Simulation summary

We ran DFT-PBEsol on Ag1 B1 S2 (space group I-42d) and found that its volume is 15.7 Å³ per atom. We ran WC on hexagonal gallium phosphide and found that its volume is 20.5 Å³ per atom. As measured, GaP (F-43m) has a volume of 20.24 Å³/atom (diffraction). When Al3 Co1 Pd2 (space group P4/mmm) is calculated with DFT-HSE06 (remark: doubtful: it relaxed to a cell whose proportions differ from the given one's by over 8%), the volume is 13.5 Å³ per atom. We ran DFT-HSE06 on Ba2Cd2Cu4ZnHg (space group C222) and found that its volume is 23.4 Å³ per atom. We ran HISS on Ga3BP4 (space group R3m) and found that its volume is 17.8 Å³ per atom. We ran rVV10 on Al4 Cu1 Pt1 Rh2 (space group C222) and found that its volume is 14.3 Å³ per atom. When In2SbSe (space group P4/mmm) is calculated with DFT-r2SCAN, the volume is 26.5 Å³ per atom. When Ag1 O2 Y1 (space group P2/m) is calculated with DFT-PBEsol, the volume is 15.1 Å³ per atom. We ran PET-OMAD-S (machine-learned potential) on Ag2 Hg1 Se2 Sn1 Te2 (space group Fmm2) and found that its volume is 30.1 Å³ per atom. When YCuOTe (space group P4/nmm) (at 5 GPa) is calculated with DFT-HSE06, the volume is 17.6 Å³ per atom. When Cu1 Ni1 Te1 (space group F-43m) (under an applied pressure of 5 GPa) is calculated with SevenNet-l3i5 (machine-learned potential), the volume is 16.1 Å³ per atom. We ran PET-MAD-S 1.6+D3(BJ) (machine-learned potential) on Ba1 O8 S2 Sr1 (space group R-3) (under an applied pressure of 5 GPa) and found that its volume is 13.2 Å³ per atom. We ran DFT-r2SCAN on Cu2 Ta1 (space group Fmmm) and found that its volume is 13.7 Å³ per atom. When SiO$_2$ (silica) (space group Ibam) (under an applied pressure of 6 GPa) is calculated with rVV10, the volume is 11.0 Å³ per atom. Experimentally, SiO2 (P3221) at ambient pressure has a volume of 12.55 Å³/atom (diffraction). When TaP (tantalum phosphide) (space group I4$_1$md) (under uniaxial strain of -1.2% in the [001] direction) is calculated with vdW-DF2, the volume is 16.9 Å³ per atom. When half-Heusler LiCdP is calculated with PET-OMAD-S (machine-learned potential), the volume is 18.3 Å³ per atom.